| formula | space group | case | method | computed smallest valence-to-conduction band gap at the same k-point [eV] | measured |
|---|---|---|---|---|---|
| defect chalcopyrite HgGa2Se4 | - | uniaxial strain ∥ [001]: +3% | LDA | 0.829 | unstrained HgGa2Se4 (thiogallate, I-4): smallest direct gap = 1.95 eV (300 K, optical) |
| Cd4Hf3SnO12 | No. 2 | uniaxial strain ∥ [001]: +3% | TPSS | 2.173 | - |
| stannite-type Cu2CdSiTe4 | - | biaxially strained by -4.5% in the (100) plane, cell otherwise fixed | optB88-vdW | 0.577 | - |
| Sc2AsSbO8 | Cmmm | - | r²SCAN | 1.825 | - |
| In5AlP5Sb | No. 25 | uniaxial strain ∥ [100]: +2% | M08-SO | 2.370 | - |
| Ba4Zn2PNAs2 | Pm | -0.5% biaxial strain in the (001) plane | r2SCAN50 | 3.347 | - |
| Rb2Cu2STe | No. 38 | uniaxial strain ∥ [010]: +1.5% | GGA-PBEsol | 1.314 | - |
| Ba4Al6O12S | No. 217 | - | mBJ | 5.627 | - |
| ZrPtS4 | P2/m | - | optB88-vdW | 0.901 | - |
| Pb3Sb2O8 | No. 12 | -1.5% biaxial strain parallel to (001) | rev-vdW-DF2 | 1.934 | - |
| La4Ti3O12 | R-3 | at 3 GPa | r²SCAN | 3.415 | La4Ti3O12 (R-3) at ambient pressure: band gap = 3.9 eV (powder, diffuse reflectance) |
| RbAu2PSe4 | No. 23 | biaxially strained by +2.25% in the (001) plane, cell otherwise fixed | MVS | 1.760 | - |